DFT (LDA) predicts that BaCo₂Ge (space group No. 194) has a density of states within about 0.2 eV of the Fermi energy of 1.258 states/eV per atom, a near-E_F spin polarization of -51.41 % and a largest atomic spin magnetic moment of 0.636 μB.
hybrid DFT (HSE06) predicts that TaAg3 (space group I4/mmm) (on the lattice of TaPd3) has a density of states within about 0.2 eV of the Fermi energy of 0.504 states/eV per atom, an average v_F of 4.512 10⁵ m/s, an elastic stiffness coefficient c11 of 303.5 GPa, an elastic stiffness coefficient c12 of 306.2 GPa, an elastic stiffness coefficient c13 of 230.7 GPa and an elastic stiffness coefficient c33 of 287.0 GPa.
BEEF-vdW gives Co₄Ir₂TaTi (space group No. 25) a density of states within about 0.2 eV of the Fermi energy of 1.028 states/eV per atom, a near-E_F spin polarization of -27.02 % and a largest atomic spin magnetic moment of 1.169 μB.
OFR2 predicts that Co₃Ga (space group No. 221) (-2% (001) biaxial strain) has a density of states within about 0.2 eV of the Fermi energy of 0.981 states/eV per atom, an average v_F of 2.148 10⁵ m/s, a near-E_F spin polarization of -80.51 %, a largest atomic spin magnetic moment of 1.452 μB, a strain energy per atom of 4.182 meV/atom and a direction-averaged in-plane stress σ_ip (positive for tension) of -3.289 GPa.
AM05 gives A15 Cr₃Pt a density of states within about 0.2 eV of the Fermi energy of 1.414 states/eV per atom.
DFT (r2SCAN) predicts that Mo₂V₇ (space group No. 12) (pressurized to 4 GPa) has a density of states within about 0.2 eV of the Fermi energy of 1.279 states/eV per atom.
SCAN predicts that BaNiO₆SbSr (space group No. 216) (+2% (001) biaxial strain) has a density of states within about 0.2 eV of the Fermi energy of 0.172 states/eV per atom.
rSCAN predicts that FeGeRe (space group No. 194) (at the lattice parameters of MnFeGe) has a density of states within about 0.2 eV of the Fermi energy of 0.795 states/eV per atom, a near-E_F spin polarization of -45.08 % and a largest atomic spin magnetic moment of 2.302 μB.
DFT (r2SCAN) gives MnTe (space group P63/mmc) (-2% biaxial strain in the (0001) plane) a density of states within about 0.2 eV of the Fermi energy of 0.047 states/eV per atom and a largest atomic spin magnetic moment of 4.096 μB. Experimentally, unstrained MnTe (P63/mmc) has an ordered moment of 4.62 μB (single crystal, for Mn, 2 K, single-crystal neutron diffraction).
DFT (LDA) predicts that rutile O₂Ta (space group No. 136) (-1.2% (110) biaxial strain) has a density of states within about 0.2 eV of the Fermi energy of 0.369 states/eV per atom.
DFT (PBEsol) predicts that Au₂InZr₃ (space group No. 123) has a density of states within about 0.2 eV of the Fermi energy of 0.854 states/eV per atom.
r2SCAN+SOC gives Cu₅Rh (space group No. 65) a density of states within about 0.2 eV of the Fermi energy of 0.461 states/eV per atom.
HSEsol gives Ce2Ru2Al2C (space group C2/m) a density of states within about 0.2 eV of the Fermi energy of 0.459 states/eV per atom, a near-E_F spin polarization of 0.96 % and a largest atomic spin magnetic moment of 0.940 μB.
DFT (PBEsol) gives Pb3Ge6C (space group R3m) (on the lattice of Sn3Ge6C) a density of states within about 0.2 eV of the Fermi energy of 0.355 states/eV per atom.
rev-vdW-DF2 gives S₄Se₂Sn₂Ta (space group No. 156) a density of states within about 0.2 eV of the Fermi energy of 0.313 states/eV per atom.
WC gives BaSrPt2Ge6 (space group Amm2) (remark: doubtful) a density of states within about 0.2 eV of the Fermi energy of 0.319 states/eV per atom.
DFT (r2SCAN) gives Cu₃Ti₄W (space group No. 123) a density of states within about 0.2 eV of the Fermi energy of 0.770 states/eV per atom, a near-E_F spin polarization of 2.29 % and a largest atomic spin magnetic moment of 0.771 μB.
hybrid DFT (HSE06) gives NiAs-type NbS (-3% axial strain in the [11̄00] direction) a density of states within about 0.2 eV of the Fermi energy of 0.534 states/eV per atom, an average v_F of 6.696 10⁵ m/s, a strain energy per atom of 7.643 meV/atom and a uniaxial stress (+ tensile, − compressive) of -5.841 GPa.
DFT (r2SCAN) gives CoO₆PSr₂ (space group No. 225) (remark: doubtful: the run may have ended in a false, metastable or unconverged electronic or spin state) a density of states within about 0.2 eV of the Fermi energy of 0.388 states/eV per atom, an elastic stiffness coefficient c11 of -852.1 GPa and an elastic stiffness coefficient c12 of 679.7 GPa.
r2SCAN-L gives Se₂SnTe₂Zr (space group No. 8) a density of states within about 0.2 eV of the Fermi energy of 0.258 states/eV per atom.
HSE12s predicts that CuPt₆Zr (space group No. 123) (pressurized to 16 GPa) has a density of states within about 0.2 eV of the Fermi energy of 0.580 states/eV per atom.
hybrid DFT (HSE06) gives AgCo (space group No. 129) (at the lattice parameters of CoPt) a density of states within about 0.2 eV of the Fermi energy of 0.388 states/eV per atom, a near-E_F spin polarization of -50.64 % and a largest atomic spin magnetic moment of 2.094 μB.
DFT (PBEsol) predicts that Hg₂Pb₃S₄Te (space group No. 160) (pressurized to 6 GPa) has a density of states within about 0.2 eV of the Fermi energy of 0.109 states/eV per atom.
hybrid DFT (HSE06) gives CoNi₂PdSi₄ (space group No. 6) (+1.5% (001) biaxial strain) a density of states within about 0.2 eV of the Fermi energy of 0.160 states/eV per atom.
rSCAN gives Ba₂IrO₄ (space group No. 139) a density of states within about 0.2 eV of the Fermi energy of 0.520 states/eV per atom.
DFT (PBEsol) predicts that Mo₃Nb₃W (space group No. 42) (-1.5% axial strain in the [010] direction) has a density of states within about 0.2 eV of the Fermi energy of 0.591 states/eV per atom, a strain energy per atom of 2.944 meV/atom and a uniaxial stress (+ tensile, − compressive) of -3.764 GPa.
hybrid DFT (HSE06) predicts that AuBiMg (space group No. 194) has a density of states within about 0.2 eV of the Fermi energy of 0.398 states/eV per atom, an elastic stiffness coefficient c11 of 50.55 GPa, an elastic stiffness coefficient c12 of 124.5 GPa, an elastic stiffness coefficient c13 of 40.08 GPa, an elastic stiffness coefficient c33 of 112.5 GPa and an elastic stiffness coefficient c44 of 0.62 GPa.
DFT (LDA) gives BGa₂InSb₄ (space group No. 160) a density of states within about 0.2 eV of the Fermi energy of 0.070 states/eV per atom.
DFT (PBEsol) gives VWTi2C4 (space group R-3m) a density of states within about 0.2 eV of the Fermi energy of 0.380 states/eV per atom.
rMS-RPBEl predicts that Cr₂GeMo (space group No. 40) has a density of states within about 0.2 eV of the Fermi energy of 0.678 states/eV per atom.
AM05 predicts that CoLa₆Sn₂ (space group No. 189) (+0.75% (0001) biaxial strain) has a density of states within about 0.2 eV of the Fermi energy of 1.395 states/eV per atom.
TM predicts that Ba2CoPtN (space group P4/mmm) (on the lattice of Ca2CoPtN) has a density of states within about 0.2 eV of the Fermi energy of 0.328 states/eV per atom and a near-E_F spin polarization of -4.29 %.